{"formula": "Li2HPS4", "sg": "#1", "case": "-1% uniaxial strain along [100]", "xc": "PBEsol", "volume [Å3/atom]": 18}
{"formula": "NaLiZnS2", "sg": "#156", "case": "+0.75% biaxial strain in the (0001) plane", "xc": "r2SCAN", "volume [Å3/atom]": 18}
{"formula": "rock-salt ScN", "sg": "Fm-3m", "case": "+0.75% biaxial strain in the (110) plane", "xc": "HSE12", "volume [Å3/atom]": 11, "experiment": "unstrained ScN (Fm-3m): volume 11.46 Å³/atom (diffraction)"}
{"formula": "TiSn3SSe7", "sg": "#6", "case": "-0.8% biaxial strain in the (001) plane", "xc": "r²SCAN+rVV10", "volume [Å3/atom]": 25}
{"formula": "Ti4InGeN2", "sg": "#187", "xc": "PBEsol", "volume [Å3/atom]": 13}
{"formula": "Nb2Mo5", "sg": "#12", "xc": "PET-OMAD-S (machine-learned potential)", "volume [Å3/atom]": 16}
{"formula": "Al3GaO4", "sg": "#5", "case": "+1% biaxial strain in the (001) plane", "xc": "HSE06", "volume [Å3/atom]": 13}
{"formula": "Ta3Co4Ge4", "sg": "#71", "xc": "r2SCAN", "volume [Å3/atom]": 14}
{"formula": "HfCuPb", "sg": "#62", "case": "-1% biaxial strain in the (100) plane", "xc": "PBEsol", "volume [Å3/atom]": 19}
{"formula": "Ba2HFBr2", "sg": "#115", "xc": "PBEsol", "volume [Å3/atom]": 24}
{"formula": "inverse perovskite Ti3AlN", "case": "-1.5% biaxial strain in the (111) plane", "xc": "r2SCAN", "volume [Å3/atom]": 14}
{"formula": "CH3F2NOS", "sg": "#2", "xc": "rVV10", "volume [Å3/atom]": 11}
{"formula": "PdAu2In6", "sg": "#15", "xc": "PET-OMat-S (machine-learned potential)", "volume [Å3/atom]": 24}
{"formula": "CeFeSi", "sg": "P4/nmm", "xc": "PBEsol", "volume [Å3/atom]": 17}
{"formula": "In3AsSb2", "sg": "#164", "case": "+0.8% uniaxial strain along [0001]", "xc": "r2SCAN", "volume [Å3/atom]": 27}
{"formula": "Sr3In3Ge2TaO14", "sg": "#150", "xc": "PBEsol", "volume [Å3/atom]": 15}
{"formula": "FePdS2", "sg": "#187", "case": "at 4 GPa", "xc": "PBEsol", "volume [Å3/atom]": 14}
{"formula": "Ag12CuIn3", "sg": "#123", "case": "-2.4% uniaxial strain along [110]", "xc": "r2SCAN", "volume [Å3/atom]": 18}
{"formula": "CuSiAsS", "sg": "#160", "xc": "LAK", "volume [Å3/atom]": 20}
{"formula": "In2B2PAs3", "sg": "#8", "case": "-1.5% biaxial strain in the (010) plane", "xc": "GAM", "volume [Å3/atom]": 20}
{"formula": "Cu9In2Ge", "sg": "#123", "case": "+1% biaxial strain in the (110) plane", "xc": "HSE06", "volume [Å3/atom]": 14}
{"formula": "TaMo2S3Se3", "sg": "#8", "xc": "r²SCAN+rVV10", "volume [Å3/atom]": 20}
{"formula": "Al4ZrTi2O12", "sg": "#148", "xc": "rigid-ion Morse (force field)", "volume [Å3/atom]": 10}
{"formula": "CsScMnI6", "sg": "P312", "xc": "HSE06", "volume [Å3/atom]": 48}